Task: estimate the r2SCAN+U+rVV10 result for RbVBr3 [P6_3/mmc, No. 194].
Answer: calculated least direct gap 3.14 eV

Task: estimate the r²SCAN result for alpha-LiFeO2-type lithium indate.
Answer: calculated least direct gap 3.22 eV

Task: estimate the r²SCAN result for Na8Cu5O10 [Cm, No. 8].
Answer: calculated least direct gap 0.37 eV

Q: What does r²SCAN give for CuRhSnS4 [Imma, No. 74]?
A: The calculated least direct gap is 0.98 eV and the calculated band gap with spin-orbit coupling is 0.85 eV.

Task: estimate the r²SCAN result for Y2O2(CO3) [Cmcm].
Answer: calculated least direct gap 4.84 eV

Task: estimate the r2SCAN+rVV10 result for K2NaBP2 [C2/m, No. 12].
Answer: calculated least direct gap 2.28 eV

Task: estimate the r2SCAN+U result for La3MoO7 [P2_12_12_1, No. 19].
Answer: calculated least direct gap 1.82 eV

Q: What does r2SCAN+rVV10 give for CaPO3F·2H2O [P-1, No. 2]?
A: The calculated least direct gap is 6.00 eV.

Q: What does r²SCAN give for BaSi2B2O8 [Pnma, No. 62]?
A: The calculated least direct gap is 6.40 eV.

Q: What does r²SCAN give for CaNb4O11 [P6_322, No. 182]?
A: The calculated least direct gap is 3.32 eV.

Task: estimate the r²SCAN result for AgGaCr4Se8 [F-43m, No. 216].
Answer: calculated least direct gap 0.12 eV

As measured, BaSrZnWO6 (Fm-3m) has a band gap of 3.5 eV (powder, 295 K, diffuse reflectance).
Task: estimate the r²SCAN result for BaSrZnWO6 [F-43m, No. 216].
Answer: calculated least direct gap 3.56 eV and calculated band gap with spin-orbit coupling 3.28 eV

Q: What does r²SCAN give for BaCaO2 [Pnma, No. 62]?
A: The calculated least direct gap is 3.30 eV.

Task: estimate the r2SCAN+rVV10 result for Dy2CdTe4 [Fd-3m, No. 227] (remark: 4f levels left out).
Answer: calculated least direct gap 0.28 eV

Q: What does r2SCAN+rVV10 give for Ag2HgSnSe2S2 [C2, No. 5]?
A: The calculated least direct gap is 0.20 eV and the calculated band gap with spin-orbit coupling is 0.18 eV.

Task: estimate the r2SCAN+rVV10 result for K2PtAs2 [Cmcm, No. 63].
Answer: calculated least direct gap 0.33 eV and calculated band gap with spin-orbit coupling 0.32 eV

Task: estimate the r²SCAN result for BaUSi2O8 [Cmcm, No. 63].
Answer: calculated least direct gap 2.77 eV and calculated band gap with spin-orbit coupling 2.48 eV

Q: What does r2SCAN+rVV10 give for SrAu2S2 [I4_1/amd, No. 141]?
A: The calculated least direct gap is 1.97 eV and the calculated band gap with spin-orbit coupling is 1.61 eV.

Task: estimate the r²SCAN result for Na5CuO2S [P4/mmm, No. 123].
Answer: calculated least direct gap 2.13 eV

Q: What does r2SCAN+U give for CaLaMnNbO6 [Pc]?
A: The calculated least direct gap is 2.45 eV.

Task: estimate the r2SCAN+rVV10 result for TlAgHfCl6 [P-31c].
Answer: calculated least direct gap 3.12 eV and calculated band gap with spin-orbit coupling 2.88 eV

Task: estimate the r2SCAN+rVV10 result for ThCl4 [I41/amd].
Answer: calculated least direct gap 4.20 eV and calculated band gap with spin-orbit coupling 4.07 eV

Q: What does r²SCAN give for La3Si6N11 [P4bm, No. 100]?
A: The calculated least direct gap is 3.45 eV.

Task: estimate the r²SCAN result for Ca3MoO6 [R-3, No. 148].
Answer: calculated least direct gap 2.99 eV

Q: What does r²SCAN give for CoPSe [Pbca]?
A: The calculated least direct gap is 1.12 eV.

Q: What does r²SCAN give for Ba3Nb6Si4O26 [P-62m]?
A: The calculated least direct gap is 2.92 eV.

Q: What does r2SCAN+rVV10 give for AgPb2Br5 [C2/c, No. 15]?
A: The calculated least direct gap is 2.31 eV and the calculated band gap with spin-orbit coupling is 1.71 eV.

In experiments on BiS2 (monoclinic high-pressure phase, C2/m), the band gap is 1.1 eV (powder, UV-Vis-NIR spectroscopy).
Task: estimate the r2SCAN+rVV10 result for bismuth disulfide [C2/m, No. 12].
Answer: calculated least direct gap 1.68 eV and calculated band gap with spin-orbit coupling 1.08 eV

Measurements on Zn2Te3O8 (C2/c) find a band gap of 3.75 eV (single crystal, optical absorption).
Q: What does r²SCAN give for Zn2Te3O8 [C2/c, No. 15]?
A: The calculated least direct gap is 3.89 eV and the calculated band gap with spin-orbit coupling is 3.86 eV.

Experiment gives Ta2O5 (Amm2) a band gap of 4.0 eV (powder, diffuse reflectance). Experiment gives Ta2O5 (phase not stated) a band gap of 3.9 eV.
Q: What does r²SCAN give for ditantalum pentoxide [C2/m, No. 12]?
A: The calculated least direct gap is 3.62 eV and the calculated band gap with spin-orbit coupling is 2.81 eV.

Q: What does r2SCAN+rVV10 give for InSe3 [P1, No. 1]?
A: The calculated least direct gap is 0.98 eV.

Q: What does r²SCAN give for Ca4DyO(BO3)3 [Cm, No. 8] (remark: 4f levels left out)?
A: The calculated least direct gap is 5.12 eV.